Simulation summary

Crystal, Space group, Case, Method, Remark, Result, measured
Cu2SnS3, Cc, -, PBEsol, -, shortest distance from Sn to its first shell of neighbours 2.413 Å; longest distance from Sn to its first shell of neighbours 2.518 Å, -
klockmannite CuSe, -, (0001)-plane biaxial strain: -0.75%, PBE, -, volume 20 Å³ per atom, unstrained CuSe (P63/mmc): volume = 19.31 Å³/atom (diffraction)
CuInO2, P63/mmc, cell parameters taken from CuGaO2, HSE06, -, calculated band gap 2.4 eV, -
Al5BN6, R3, +2.4% uniaxial strain along [0001], PBEsol, -, lattice constant a 5.220 Å; lattice constant c 14.87 Å; density 3.262 g/cm³; mean distance to the nearest neighbour 1.767 Å; shortest distance from B to its first shell of neighbours 1.640 Å; longest distance from B to its first shell of neighbours 1.694 Å, -
K, Im-3m, -, optB88-vdW, -, elastic constant C44 4.04 GPa; Poisson's ratio (Hill average) 0.316, "C44 = 1.9 GPa (cubic, single crystal, 298 K, adiabatic), Poisson's ratio = 0.35 (bcc, 298 K, annealed)"
In5GaBi6, P-4m2, -, PBEsol, -, lowest optical phonon at the zone centre (negative if imaginary) 23.67 cm⁻¹, -
MnFeNi6, Cmmm, -, PBEsol, -, volume 11 Å³ per atom, -
Li4NiSi2O7, Cc, -, PBE+U, -, net moment 0.1 μB per atom, -
MgCuSn2H6, Amm2, -, PBEsol, doubtful: it includes the strain energy of another functional's geometry, energy of formation 0.2 eV per atom, -
MgSO, R3m, (0001)-plane biaxial strain: +0.8%, PBEsol, -, volume 15 Å³ per atom, -
Au3TaSe3S, R3m, -, PBE, -, density 7.604 g/cm³; mean distance to the nearest neighbour 2.473 Å; lattice constant a 8.540 Å; lattice constant c 10.79 Å; mean distance from the Ta site to its 4 nearest neighbours 2.476 Å, -
IrCo2, Immm, -, WC, doubtful: it includes the strain energy of another functional's geometry, energy of formation 0.1 eV per atom, -
BiSbTe3, -, "two-dimensional (2D) nanosheet, in-plane strain: +2.4%, biaxial", PBEsol+D3, -, "energy relative to the unstrained cell 8.203 meV/atom; mean in-plane stress, positive in tension 1.766 N/m", -
FeNbS4, Pm, -, MS2, doubtful: it includes the strain energy of another functional's geometry, energy of formation -0.7 eV per atom, -
In3NAs2, P3m1, -, optB88-vdW, -, density of states within about 0.2 eV of the Fermi level 0.144 states/eV per atom, -
In3GaS4, P3m1, -, PBE+D3(BJ), -, calculated smallest direct gap 0.786 eV, -
sulvanite-type Cu3TaSe4, P-43m, "+2.4% strain along the [111] axis, no transverse cell relaxation", PBEsol, -, static permittivity 8, -
ordered In0.2Ga0.4Al0.4N, R3m, (11-20)-plane biaxial strain: -1.6%, PBEsol, -, mean electron mass 0.20 electron masses, -
Ti2ZrMoC4, C2/m, -, PBE, -, density of states within about 0.2 eV of the Fermi level 0.346 states/eV per atom, -
ZrW2, Fd-3m, +1.5% biaxial strain in the (001) plane, PET-MAD-S 1.6 (machine-learned potential), -, volume 19 Å³ per atom, unstrained ZrW2 (Fd-3m): volume = 18.51 Å³/atom (diffraction)
pyrochroite MnH2O2, -, -, LDA, not the ground state, volume 8 Å³ per atom, "volume = 8.20 Å³/atom (300 K, diffraction)"
WMoS2Se2, Pm, -1% biaxial strain in the (001) plane, PBE+D3(BJ), doubtful, mean electron mass 0.49 electron masses, -
Sr3ZrHf2O9, P4/mmm, cell parameters taken from Sr3ZrTi2O9, PBEsol, -, calculated smallest direct gap 3.677 eV, -
WReO6, P4/mmm, -, SevenNet-0 (machine-learned potential), -, volume 14 Å³ per atom, -